compound, space group, theory, remark, result, experiment
Ba3ThSe7, Imm2, r²SCAN-L, -, unit-cell edge length a 5.847 Å; length of lattice vector b 12.539 Å; c-axis length 9.587 Å, -
shandite-type Sn2Co3S2, -, MS2, -, unit-cell edge length a 5.359 Å; c-axis length 13.108 Å, "a = 5.375 Å (shandite, X-ray diffraction)"
orthorhombic calcium magnesium silicide, "Pnma, No. 62", revPBE+D3, -, unit-cell edge length a 7.312 Å; length of lattice vector b 4.359 Å; c-axis length 8.119 Å, "a = 7.441, b = 4.41, c = 8.292 Å (100 K, diffraction, on the paper's own axes)"
orthorhombic CuMg2, "Fddd, No. 70", OFR2, -, unit-cell edge length a 5.192 Å; length of lattice vector b 8.877 Å; c-axis length 18.079 Å, "a = 5.29, c = 18.33 Å (on the paper's own axes)"
triclinic CuCsS6, "P-1, No. 2", B3LYP, it relaxed far from the starting structure, "unit-cell edge length a 7.927 Å; length of lattice vector b 16.490 Å; c-axis length 11.528 Å; lattice angle α 76.27 degrees; angle β between lattice vectors a and c 83.10 degrees; unit cell angle ∠(a, b) 82.19 degrees", -
zircon-type LuPO4, I41/amd, BLYP, -, unit-cell edge length a 6.931 Å; c-axis length 6.050 Å, "a = 6.792, c = 5.954 Å (diffraction)"
tetragonal manganese distannide, "I4/mcm, No. 140", r²SCAN+D3, -, unit-cell edge length a 6.681 Å; c-axis length 5.527 Å, a = 6.66 Å (tI12)
monoclinic In2Li2SiS6, "Cc, No. 9", r2SCAN, -, unit-cell edge length a 12.182 Å; length of lattice vector b 7.074 Å; c-axis length 12.157 Å, "a = 12.074, b = 7.022, c = 12.08 Å (single crystal, 296 K, single-crystal diffraction, on the paper's own axes)"
orthorhombic NaB15, "Imma, No. 74", BLYP, -, unit-cell edge length a 5.877 Å; length of lattice vector b 10.321 Å; c-axis length 8.512 Å, "a = 5.847, b = 10.298, c = 8.415 Å (diffraction, on the paper's own axes)"
orthorhombic VCu2RbS4, "Ama2, No. 40", BEEF-vdW, -, unit-cell edge length a 7.570 Å; length of lattice vector b 18.793 Å; c-axis length 5.476 Å, "a = 7.382, b = 18.187, c = 5.413 Å (293 K, diffraction, on the paper's own axes)"
CsCl-type thallium monoiodide, "Pm-3m, No. 221", r2SCAN, -, unit-cell edge length a 4.245 Å, a = 4.2 Å (cP2)
orthorhombic titanium(III) oxide chloride, "Pmmn, No. 59", optB86b-vdW, -, unit-cell edge length a 3.233 Å; length of lattice vector b 3.996 Å; c-axis length 7.492 Å, "a = 3.38 Å (single crystal, X-ray diffraction, on the paper's own axes)"